Computed values

Q: What does r2SCAN give for ThFe$_2$P$_2$ (thorium iron phosphide) (P4/nmm, #129) (NSP calculation)?
A: The average volume per atom is 15 Å^3/atom.

Q: What does r2SCAN give for Zr$_3$V$_3$Si$_2$B (P-62m, #189)?
A: The average volume per atom is 16 Å^3/atom.

Task: estimate the r2SCAN result for BaPb2F6 (I4/mmm).
Answer: average volume per atom 18 Å^3/atom

Task: estimate the r²SCAN+U result for RaFeF$_5$ (radium iron fluoride) (P2$_1$, #4).
Answer: average volume per atom 15 Å^3/atom

In experiments on VO2 (P42/mnm), the volume is 9.77 Å³/atom (diffraction).
Task: estimate the HSE06 result for rutile vanadium(IV) oxide.
Answer: average volume per atom 10 Å^3/atom

Q: What does HSEsol give for AgBiSn2Se4 (C2/m)?
A: The average volume per atom is 25 Å^3/atom.

Experiment gives CuS2 (P21) a volume of 15.46 Å³/atom (293 K, diffraction).
Q: What does r2SCAN give for copper disulphide (P-3, #147)?
A: The average volume per atom is 18 Å^3/atom.

Task: estimate the HSE06 result for KCuFeF$_6$ (potassium copper iron fluoride) (Cc, #9).
Answer: average volume per atom 16 Å^3/atom

Task: estimate the r²SCAN+U result for Y$_2$MnFeO$_7$ (yttrium manganese iron oxide) (Imma, #74).
Answer: average volume per atom 11 Å^3/atom

Task: estimate the r2SCAN result for LuAl$_3$Se$_6$ (lutetium aluminum selenide) (P-31c, #163).
Answer: average volume per atom 35 Å^3/atom

Task: estimate the r²SCAN+rVV10 result for RbRh$_2$Te$_2$ (rubidium rhodium telluride) (I4/mmm, #139).
Answer: average volume per atom 26 Å^3/atom

Q: What does r2SCAN give for LiAgPbO$_3$ (lithium silver lead oxide) (C2/m, #12)?
A: The average volume per atom is 14 Å^3/atom.

Q: What does HSE06 give for LiZnSb (F-43m)?
A: The average volume per atom is 21 Å^3/atom.

Task: estimate the r2SCAN result for Na5Ni6As6 (Cmm2).
Answer: average volume per atom 19 Å^3/atom

Experimentally, K2MnCl6 (Fm-3m) has a volume of 24.92 Å³/atom (diffraction).
Task: estimate the r²SCAN+U+rVV10 result for potassium hexachloromanganate(IV) (Fm-3m, #225).
Answer: average volume per atom 24 Å^3/atom

Task: estimate the PBE result for Gd$_2$CdS$_4$ (gadolinium cadmium sulfide) (I-42d, #122).
Answer: average volume per atom 25 Å^3/atom